Formula, Symmetry, Case, measured, Functional, Remark, Result
Cu2ZnSnSe4, I-42m, "In substituting for Cu, 1 in 10", undoped Cu2ZnSnSe4 (kesterite): band gap 1.0 eV (direct), DFT-r2SCAN, -, calculated largest gap near EF 0.247 eV; calculated energy gap between occupied and unoccupied states 0.000 eV
Mg2ZrTiO6, "P4mm, tetragonal", "In incorporated on the Ti sublattice, 1/4 substitution", -, DFT-r2SCAN, "doubtful: the moment doesn't fit the electron count, so bands are partly filled on this k-mesh", calculated largest gap near EF 3.755 eV; calculated energy gap between occupied and unoccupied states 0.000 eV
Rb2Ag2SeTe, P-6m2, "Pb substituting for Ag (next to 3 Te), 1 in 8", -, DFT-HSE06, -, calculated largest gap near EF 1.272 eV; calculated energy gap between occupied and unoccupied states 0.000 eV
BaMnS2O8, "R-3, rhombohedral", "Cl incorporated on the O sublattice (3-fold site), 1/32 substitution", -, DSH, doubtful, calculated largest gap near EF 4.263 eV
fergusonite LaNbO4, -, "P incorporated on the O sublattice (site 2 of 2), 1/16 substitution", "undoped LaNbO4 (monoclinic fergusonite, C2/c): band gap 4.35 eV (powder, UV-vis diffuse reflectance)", evGW0@r2SCAN, doubtful, calculated largest gap near EF 1.972 eV
ordered GaAs0.8Sb0.2, "I-4, tetragonal", "neutral antisite Ga on the Sb sublattice, supercell of 40 atoms", -, DFT-HSE06, -, calculated largest gap near EF 0.900 eV; calculated energy gap between occupied and unoccupied states 0.000 eV
Ba2AlNbO6, "Fm-3m, cubic", "Mo incorporated on the Nb sublattice, 1/4 substitution", -, DFT-HSE06, -, calculated largest gap near EF 1.855 eV; calculated energy gap between occupied and unoccupied states 1.567 eV; net spin magnetic moment per cell 1 μ_B; max. atomic spin moment ms 0.812 μ_B
Na2Te2O7, Imma, "Zn substituting for Na (site 1 of 2), 1 in 8", -, DFT-HSE06, -, calculated largest gap near EF 2.034 eV; calculated energy gap between occupied and unoccupied states 0.000 eV
HfSnS4, "Imma, orthorhombic", "In incorporated on the Hf sublattice, 1/4 substitution", -, MS2, -, calculated largest gap near EF 0.851 eV; calculated energy gap between occupied and unoccupied states 0.000 eV
tetragonal SrTiO3, -, "neutral native O interstitial, supercell of 40 atoms", "SrTiO3 (perovskite, I4/mcm): band gap 3.25 eV (single crystal, 8 K, time-gated photoluminescence)", PBEsol+U, -, calculated largest gap near EF 2.295 eV; calculated energy gap between occupied and unoccupied states 2.295 eV
ZnAs2F12, "P-1, triclinic", -, -, HSE06+D3(BJ), -, calculated largest gap near EF 6.287 eV; calculated energy gap between occupied and unoccupied states 6.287 eV
GaAlB2P4, "Pm, monoclinic", -, -, r2SCAN0, -, calculated largest gap near EF 2.005 eV; calculated energy gap between occupied and unoccupied states 2.005 eV
ordered Sn0.3Ge0.1Si0.6, "Cm, monoclinic", -, -, r2SCAN+rVV10, -, calculated largest gap near EF 0.313 eV; calculated energy gap between occupied and unoccupied states 0.313 eV
BaZrO3, "I4/mcm, tetragonal", -, "BaZrO3 (cubic perovskite, Pm-3m): band gap 5.3 eV", GW (G0W0@r2SCAN), -, calculated largest gap near EF 4.755 eV; calculated energy gap between occupied and unoccupied states 4.755 eV
Cs2MgCdP2, "P-4m2, tetragonal", "In incorporated on the Cd sublattice, 1/8 substitution", -, DFT (LDA), -, calculated largest gap near EF 0.771 eV; calculated energy gap between occupied and unoccupied states 0.000 eV
RbVP2S7, "C2, monoclinic", "Br incorporated on the S sublattice (site 2 of 4), 1/28 substitution", -, DFT-HSE06, doubtful, calculated largest gap near EF 1.449 eV
cubic ZnO2, -, "W incorporated on the Zn sublattice, 1/8 substitution", "ZnO2 (Pa-3): band gap 4.5 eV (nanostructure, optical measurement)", DFT-HSE06, -, calculated largest gap near EF 2.482 eV; calculated energy gap between occupied and unoccupied states 2.482 eV
Y2Sc4O9, "Cm, monoclinic", -, -, TM, -, calculated largest gap near EF 3.719 eV; calculated energy gap between occupied and unoccupied states 3.719 eV
Mg2Zn2S3Te, Cm, "Al substituting for Mg (next to 2 S and 2 Te), 12.5% Al", -, DFT-PBEsol, -, calculated largest gap near EF 1.446 eV; calculated energy gap between occupied and unoccupied states 0.000 eV
RbSbF3Br, "P-1, triclinic", -, -, DFT-HSE06, -, calculated largest gap near EF 4.811 eV; calculated energy gap between occupied and unoccupied states 4.811 eV
delafossite ScCuO2, "R-3m, rhombohedral", "Te incorporated on the Cu sublattice, 1/7 substitution", "undoped ScCuO2 (3-layer polytype, R-3m): optical gap 3.88 eV (powder, UV-vis absorption spectra)", r2SCAN+rVV10, -, calculated largest gap near EF 1.574 eV; calculated energy gap between occupied and unoccupied states 0.000 eV
Mg2Pb4S3Se3, "P1, triclinic", "Sb incorporated on the S sublattice (site 2 of 3), 1/6 substitution", -, DFT-PBEsol, -, calculated largest gap near EF 0.220 eV; calculated energy gap between occupied and unoccupied states 0.000 eV
2H-CuAlO2, "P63/mmc, hexagonal", "Sc incorporated on the Al sublattice, 1/8 substitution", -, HSE12, -, calculated largest gap near EF 3.957 eV; calculated energy gap between occupied and unoccupied states 3.957 eV
Sr3La4O9, "R3, rhombohedral", "neutral O vacancy defect (site 3 of 3), supercell of 32 atoms", -, DFT-HSE06, -, calculated largest gap near EF 3.009 eV; calculated energy gap between occupied and unoccupied states 0.593 eV